First-principles data

1. Ca2VAsO7 (Cm): r2SCAN (remark: without LO-TO splitting) highest optical phonon frequency at Γ 937 cm^-1
2. Zn4SSe3 (P3m1), at 4.5 GPa: HSE06 (remark: without LO-TO splitting) highest optical phonon frequency at Γ 338 cm^-1
3. Sr4ZnTl (P4/mmm): r2SCAN (remark: without LO-TO splitting) highest optical phonon frequency at Γ 110 cm^-1
4. MgRhZn (Imma): MACE-MPA-0 (machine-learned potential) (remark: without LO-TO splitting) highest optical phonon frequency at Γ 294 cm^-1
5. Ti2PtPdIn2 (P-6m2): PBEsol (remark: without LO-TO splitting) highest optical phonon frequency at Γ 245 cm^-1
6. InAs (I4/m): PBEsol (remark: without LO-TO splitting) highest optical phonon frequency at Γ 164 cm^-1 [expt.: InAs (F-43m): highest zone-centre phonon 214.8 cm⁻¹]
7. AuAlS2 (P2/c), +2.25% uniaxial strain parallel to [001]: HSE06 (remark: without LO-TO splitting) highest optical phonon frequency at Γ 437 cm^-1
8. K2AgRhH6 (P-3m1), on the lattice of Rb2AgRhH6: HISS (remark: without LO-TO splitting) highest optical phonon frequency at Γ 1880 cm^-1
9. stannite CuZn2InS4: HSE06 (remark: without LO-TO splitting) highest optical phonon frequency at Γ 335 cm^-1
10. MgGeS3 (R-3): PBEsol (remark: without LO-TO splitting) highest optical phonon frequency at Γ 365 cm^-1
11. Cd2Zn3SSe4 (R3m), -4.5% (11-20) biaxial strain, out-of-plane dimension fixed: HSE06 (remark: without LO-TO splitting) highest optical phonon frequency at Γ 352 cm^-1
12. TiRuRhIn (F-43m): PET-MAD-S 1.6 (machine-learned potential) (remark: without LO-TO splitting) highest optical phonon frequency at Γ 221 cm^-1